{"formula": "Y2Sc4GaN7", "sg": "I4mm, no. 107", "xc": "PET-OMAD-S+D3(BJ) (machine-learned potential)", "enthalpy of formation [eV atom⁻¹]": -1.80}
{"formula": "PtCuAl4", "sg": "I422, no. 97", "xc": "MACE-MPA-0 (machine-learned potential)", "enthalpy of formation [eV atom⁻¹]": -0.48}
{"formula": "RbLiF2", "sg": "C2/c", "case": "+2% uniaxial strain along [100]", "xc": "DFT (PBEsol)", "energy difference ΔE with respect to the unstrained lattice [meV per atom]": 0.952, "uniaxial stress (tension positive) [GPa]": 0.983}
{"formula": "Ga3Al3P5As", "sg": "Pmm2, no. 25", "case": "ε_[100] = +0.5%, uniaxial", "xc": "DFT (PBE)", "remark": "doubtful", "conduction-band effective mass [m_e]": 0.18}
{"formula": "CePtSi2", "sg": "Cmcm, no. 63", "case": "-0.5% equibiaxial strain in (100)", "xc": "CHGNet 0.3.0 (machine-learned potential)", "V/N [Å3/atom]": 18.7, "experimental value": "unstrained CePtSi2 (Cmcm): volume 18.99 Å³/atom (diffraction)"}
{"formula": "V2NbCN2", "sg": "Pm", "xc": "PET-MAD-S 1.6 (machine-learned potential)", "V/N [Å3/atom]": 10.4}
{"formula": "SrTiNi2Sb2", "sg": "R3m", "xc": "BLYP", "DOS within ~0.2 eV of E_F [states/eV per atom]": 0.332}
{"formula": "Cd2Bi2O7", "sg": "Fd-3m, no. 227", "xc": "MACE-MPA-0 (machine-learned potential)", "remark": "without LO-TO splitting", "maximum zone-center phonon frequency (no LO-TO splitting) [cm^-1]": 664}
{"formula": "Mn3AlB2", "sg": "P63/mmc, no. 194", "xc": "DFT (PBE)", "lattice parameter a [Å]": 2.918, "lattice parameter c [Å]": 17.30}
{"formula": "LiLa2FeO6", "sg": "R-3", "case": "-2.4% biaxial strain in the (0001) plane", "xc": "r2SCAN meta-GGA", "hole effective mass (harmonic mean over directions) [m_e]": 1.198, "maximum local spin moment [μB]": 2.514, "energy difference ΔE with respect to the unstrained lattice [meV per atom]": 10.89, "direction-averaged in-plane stress σ_ip (positive for tension) [GPa]": -6.255}
{"formula": "ZnFeNiO4", "sg": "Imma, no. 74", "xc": "optB88-vdW", "calculated band-gap energy [eV]": 0.00}
{"formula": "InGaS2", "case": "2D sheet, -1.5% in-plane biaxial strain", "xc": "HSE06@PBE", "remark": "doubtful", "ionisation energy [eV]": 7.20}
{"formula": "strontium hafnate (SrHfO3)", "sg": "R3m, no. 160", "xc": "HSE06 hybrid DFT", "calculated band-gap energy [eV]": 5.35, "experimental value": "SrHfO3 (cubic perovskite, Pm-3m): band gap 6.1 eV"}
{"formula": "cubic antiperovskite Ca3SnO", "case": "+4.5% shear, axes [001] and [110]", "xc": "SevenNet-l3i5 (machine-learned potential)", "lowest Γ-point phonon frequency excluding acoustic modes (imaginary reported as negative) [cm^-1]": 95.17}
{"formula": "TiMoS2Se2", "sg": "P3m1, no. 156", "case": "ε_[1-100] = -1.5%, uniaxial", "xc": "DFT (PBE)", "remark": "doubtful", "DOS within ~0.2 eV of E_F [states/eV per atom]": 0.213}
{"formula": "GeBi2Te4", "sg": "R-3m, no. 166", "xc": "rVV10", "lattice parameter a [Å]": 4.434, "lattice parameter c [Å]": 41.84, "ρ_calc [g cm⁻³]": 7.001, "average distance from each atom to its closest neighbor [Å]": 3.092, "shortest Ge nearest-neighbour distance [Å]": 3.069, "maximum distance from Ge to its first-shell neighbors [Å]": 3.069, "experimental value": "a = 4.322 Å (trigonal), density 7.512 g/cm³ (trigonal, calculated from X-ray cell)"}
{"formula": "cubic perovskite PbSnO3", "sg": "Pm-3m", "case": "on the lattice of CaSnO3", "xc": "GW (G0W0@PBE)", "calculated direct gap E_g,dir [eV]": 4.038, "experimental value": "unstrained PbSnO3 (Fd-3m): band gap 2.8 eV (powder, UV-vis diffuse reflectance)"}
{"formula": "WSSe", "sg": "Cm", "case": "+3% uniaxial strain along [010]", "xc": "GFN1-xTB (tight binding)", "calculated band-gap energy [eV]": 1.44, "experimental value": "WSSe (P3m1): optical gap 1.9 eV (film, 1 layer, 0 K, photoluminescence)"}
{"formula": "Cd2GeSiO6", "sg": "R3, no. 146", "xc": "DFT-LDA", "conduction-band effective mass [m_e]": 0.25}
{"formula": "LiLaHfZrO6", "sg": "I-4, no. 82", "xc": "DFT-LDA", "calculated band-gap energy [eV]": 3.72}
{"formula": "magnesium arsenide (Mg3As2)", "sg": "Pn-3m, no. 224", "case": "+0.8% equibiaxial strain in (001)", "xc": "DFT (PBEsol)", "lowest Γ-point phonon frequency excluding acoustic modes (imaginary reported as negative) [cm^-1]": -47.90}
{"formula": "GeSiO4", "sg": "C2, no. 5", "case": "ε_[001] = +1.5%, uniaxial", "xc": "DFT (PBEsol)", "conduction-band effective mass [m_e]": 0.61}
{"formula": "Ti3VSi8", "sg": "C222", "case": "+2% biaxial strain in the (001) plane", "xc": "DFT-LDA", "DOS within ~0.4 eV of E_F [states/eV per atom]": 0.360}
{"formula": "In3TeSeS", "sg": "Cm", "case": "at 4.5 GPa", "xc": "PBE+D3(BJ)", "remark": "doubtful: the gap is so narrow that the bands may be inverted", "conduction-band effective mass [m_e]": 0.10}
{"formula": "tungsten (W)", "xc": "DFT (PBE)", "DOS within ~0.2 eV of E_F [states/eV per atom]": 0.451, "average electron speed at the Fermi level [10⁵ m/s]": 7.949, "Hill shear modulus [GPa]": 148.7, "E_VRH [GPa]": 383.7, "elastic stiffness c11 [GPa]": 511.8, "elastic stiffness c12 [GPa]": 201.2, "experimental value": "shear modulus 160 GPa (isotropic-solid value), Young's modulus 406 GPa (bcc, 298 K), C11 523.3 GPa (single crystal, 300 K, adiabatic), C12 198 GPa (bcc)"}
{"formula": "BaCaMg4Sb4", "sg": "P2/m, no. 10", "xc": "DFT (PBEsol)", "hole effective mass (harmonic mean over directions) [m_e]": 0.229}
{"formula": "Ga2AlAs3", "sg": "Imm2, no. 44", "case": "-1% equibiaxial strain in (001)", "xc": "GFN1-xTB (tight binding)", "lowest Γ-point phonon frequency excluding acoustic modes (imaginary reported as negative) [cm^-1]": 59.10}
{"formula": "C54 titanium disilicide", "sg": "Fddd, no. 70", "case": "+2% equibiaxial strain in (001), other strain components zero", "xc": "WC", "DOS within ~0.2 eV of E_F [states/eV per atom]": 0.376}
{"formula": "4H diamond (carbon)", "xc": "GFN1-xTB (tight binding)", "lowest Γ-point phonon frequency excluding acoustic modes (imaginary reported as negative) [cm^-1]": 387.4}
{"formula": "Y2InGaS6", "sg": "P-6m2", "xc": "DFT-LDA", "lowest Γ-point phonon frequency excluding acoustic modes (imaginary reported as negative) [cm^-1]": -158.3}
{"formula": "Mg6SeTe5", "sg": "Cmmm, no. 65", "case": "+0.8% equibiaxial strain in (001)", "xc": "HSE06@PBE", "calculated direct gap E_g,dir [eV]": 1.183}
{"formula": "InGaAl2P4", "sg": "R3m, no. 160", "xc": "DFT (PBEsol)", "ρ_calc [g cm⁻³]": 3.492, "average distance from each atom to its closest neighbor [Å]": 2.379, "lattice parameter a [Å]": 3.932, "lattice parameter c [Å]": 38.61, "avg. NN distance at the P site (4 neighbors) [Å]": 2.411}